| Compound | Symmetry | System | Method | Remark | Result | experiment |
|---|---|---|---|---|---|---|
| Au1 Mg2 Sn1 | F-43m | - | r²SCAN | - | mean density of states in a window of roughly ±0.2 eV centred on E_F 0.466 states/eV per atom; ⟨v_F⟩ 10.03 10⁵ m/s | - |
| CuSc2Al3O8 | P1 | - | r²SCAN | - | electron effective mass m* 0.58 m_e | - |
| Bi2 Se2 Te1 | - | two-dimensional (2D) nanosheet, biaxial in-plane strain ε = -2% | HSE06@PBE | - | electron affinity 4.4 eV | - |
| In1 Na1 O2 | R-3m | +1.6% equibiaxial strain in (0001) | PBE | - | unit-cell parameter a 3.338 angstrom; length of lattice vector c 16.46 angstrom; ρ 5.325 g/cc; average nearest-neighbor distance 2.312 angstrom; shortest center-to-vertex distance in the O coordination polyhedron 2.252 angstrom; first-shell O bond distance (max.) 2.491 angstrom | unstrained In1 Na1 O2 (CsCl2I type, R-3m): a = 3.235, c = 16.35 Å |
| Mo3 Re1 S5 Se3 | Pm | ε_[010] = +2%, uniaxial | PBE | doubtful | mean density of states in a window of roughly ±0.4 eV centred on E_F 0.279 states/eV per atom | - |
| gamma-Si3N4 | - | +1.2% equibiaxial strain in (001) | PBEsol | - | cell volume per atom 8 Å³ per atom | unstrained Si3N4 (P63/m): volume = 10.39 Å³/atom (200 K, diffraction) |
| As1 B1 Ga1 N1 | P-6m2 | - | PBE+D3(BJ) | - | compression modulus 73 GPa | - |
| Al1 As2 Ga2 Sb1 | I-4m2 | - | LDA | - | electron effective mass m* 0.03 m_e | - |
| N1 Zr1 | P63/mmc | - | PBEsol | - | mean density of states in a window of roughly ±0.2 eV centred on E_F 0.258 states/eV per atom | - |
| Fe1 Ni1 Pt2 | P4/mmm | +2% uniaxial deformation along [001], cell otherwise fixed | PBEsol | - | net magnetization 1.2 μ_B/atom | - |
| Ca1 Mn2 O3 | Cmmm | - | PBE | - | ρ 4.401 g/cc; average nearest-neighbor distance 2.033 angstrom; unit-cell parameter a 3.923 angstrom; length of lattice vector b 11.61 angstrom; length of lattice vector c 3.279 angstrom; mean bond length between the Ca site and its 8 nearest neighbours 2.541 angstrom | - |
| Al2 S3 | Cc | - | r²SCAN | - | cell volume per atom 22 Å³ per atom | - |